First-principles data

At the PET-OMAD-S (machine-learned potential) level, CuCdHgGaS<sub>4</sub> in I-4 shows a Voigt–Reuss–Hill shear modulus of 22.87 GPa, an aggregate Young's modulus Y (VRH) of 61.77 GPa, a C<sub>11</sub> of 84.48 GPa, a C<sub>12</sub> of 58.08 GPa, a C<sub>13</sub> of 60.78 GPa and a C<sub>33</sub> of 91.95 GPa.

At the r²SCAN level, YAsTe in Pnma ([001]–[100] shear strain: +4.5%) (remark: doubtful: the cells may differ in a second way, such as a distortion that only some of them made, so their differences needn't come from the stated change) shows a R(589 nm) of 40.81 %, a real refractive index (589 nm) of 3.641, a k at 589 nm of 1.750, a real refractive index (193 nm) of 1.397 and a k at 193 nm of 2.204.

According to r2SCAN+SOC, Hf<sub>2</sub>TaSi<sub>2</sub>Ge in Cmmm has a volume per atom of 17 Å3/atom.

At the PET-OMat-S (machine-learned potential) level, Fe<sub>3</sub>Co in P2/m shows a lowest Γ-point phonon frequency excluding acoustic modes (imaginary reported as negative) of 167.5 1/cm.

At the LDA+U level, MgTiO<sub>3</sub> in P4mm (remark: doubtful) shows a m<sub>h</sub>* (harmonic average over directions) of 1.329 m₀.

At the PBEsol level, Ba<sub>3</sub>RuFe<sub>2</sub>S<sub>9</sub> in P-3m1 shows a net magnetic moment μ of 0.7 μB per atom.

According to r²SCAN, Ga<sub>2</sub>AlP<sub>3</sub> in Cm has a mean distance between the phosphorus site and the 4 closest atoms of 2.363 angstrom.

At the PBEsol level, TlGeBiI<sub>6</sub> in P312 shows a calculated lowest direct band-gap energy E<sub>dir</sub> of 1.580 eV.

At the HSE06 level, CsRbMnF5 in Pmmm shows a formation enthalpy of -2.9 eV atom⁻¹.

According to mBJ, Ca3In3Sn2VO14 in P321 has an absorption edge at α = 10 μm⁻¹ of 3.085 eV, a R(589 nm) of 10.41 %, a real refractive index (589 nm) of 1.953, a real refractive index (193 nm) of 1.665 and a k at 193 nm of 0.677.

According to r²SCAN, M'-type LuTaO<sub>4</sub> ((010) in-plane biaxial strain of +1.5%) has a m<sub>h</sub>* (harmonic average over directions) of 1.650 m₀, a median photon energy hν for optical transitions of 9.175 eV, an E<sub>strain</sub> of 5.628 meV/atom and an average in-plane normal stress (+ tensile, − compressive) of 5.247 GPa.

At the PBEsol level, Cs<sub>4</sub>CdAs<sub>2</sub> in R-3m (remark: doubtful) shows a static relative permittivity of 9.

At the PBEsol level, KInI3 in R-3 shows a formation enthalpy of -1.0 eV atom⁻¹.

At the revTPSS level, NaLiRu2Se6 in C2 (remark: doubtful: it includes the strain energy of another functional's geometry) shows a formation enthalpy of -0.4 eV atom⁻¹.

At the PET-OMat-S (machine-learned potential) level, Sc<sub>2</sub>GeO<sub>4</sub> in Fd-3m (under an applied pressure of 4 GPa) shows a volume per atom of 13 Å3/atom.

At the PET-MAD-S 1.6 (machine-learned potential) level, As3InS6 in Cmc21 shows a lowest Γ-point phonon frequency excluding acoustic modes (imaginary reported as negative) of 26.36 1/cm.

At the PBEsol level, ZrTa<sub>3</sub>Sn<sub>2</sub> in Fmm2 shows a density of states within about 0.2 eV of the Fermi energy of 0.699 states/eV per atom.

Experiment gives C4H6N2O4 (P-1) at ambient pressure a volume of 9.08 Å³/atom (150 K, diffraction). According to r2SCAN+D3(BJ)-ATM, C4H6N2O4 in P-1 (at 2 GPa) has a volume per atom of 8 Å3/atom.

At the r²SCAN level, ordered Ba<sub>0.5</sub>Ca<sub>0.5</sub>Mn<sub>2</sub>As<sub>2</sub> in Pm ((001) in-plane biaxial strain of +1%) shows a net magnetic moment μ of 0.0 μB per atom.

According to PBEsol, NaZrPO<sub>5</sub> in C2/c ((001) in-plane biaxial strain of +3.6%) has a volume per atom of 13 Å3/atom.

In the lab, Mg2SiO4 (Pnma) shows a formation enthalpy of -2174 kJ/mol (298 K). At the r²SCAN level, Mg<sub>2</sub>SiO<sub>4</sub> in I4/mmm shows a formation enthalpy of -2.7 eV atom⁻¹.

According to HSE06, Gd<sub>2</sub>BiO<sub>2</sub> in I4/mmm ([001]–[100] shear strain: +3%) has a calculated VBM–CBM gap of 0.0 eV.

According to r2SCAN+rVV10, C4Br2F6Te in C2/c (remark: doubtful) has an electron effective mass of 3.49 m₀.

According to PBEsol, Sc<sub>3</sub>Zr<sub>2</sub>N<sub>4</sub> in R-3m has a volume per atom of 13 Å3/atom.

According to r²SCAN, Ti<sub>4</sub>Co<sub>2</sub>AuIn<sub>4</sub> in P2/m has a mean distance between the gold site and the 10 closest atoms of 2.946 angstrom.

According to PBEsol, Ba<sub>6</sub>Zn<sub>2</sub>CdIn<sub>3</sub> in Immm has a volume per atom of 35 Å3/atom.

According to PBEsol, La<sub>2</sub>Ni<sub>3</sub>Pd<sub>4</sub> in Fmmm (lattice fixed to that of La<sub>2</sub>Pt<sub>3</sub>Pd<sub>4</sub>) has a density of states within about 0.2 eV of the Fermi energy of 0.951 states/eV per atom.

At the r²SCAN level, BaYSe<sub>2</sub>F in P4/mmm shows a C<sub>13</sub> of 17.49 GPa, a C<sub>33</sub> of 155.2 GPa, a C<sub>44</sub> of 20.54 GPa, a Poisson's ratio ν<sub>H</sub> in the Hill approximation of 0.263, a longitudinal wave velocity of the polycrystalline aggregate of 4.613 km/s and a v<sub>t</sub> (polycrystal) of 2.618 km/s.

According to rev-vdW-DF2, 3R-Lu<sub>2</sub>CCl<sub>2</sub> (-1% uniaxial strain parallel to [1-100]) has a m<sub>h</sub>* (harmonic average over directions) of 0.963 m₀, an E<sub>strain</sub> of 1.027 meV/atom and a σ (uniaxial, tension positive) of -1.506 GPa.

At the PBEsol level, TaV2C2 in Immm shows a lowest Γ-point phonon frequency excluding acoustic modes (imaginary reported as negative) of 152.4 1/cm.

According to GLLB-SC, PbCdSe2 in P63mc (-4.5% uniaxial strain along [11-20], other dimensions held) has a m<sub>h</sub>* (harmonic average over directions) of 1.086 m₀.

At the PBEsol+SOC level, EuPo in Fm-3m shows a net magnetic moment μ of 3.5 μB per atom.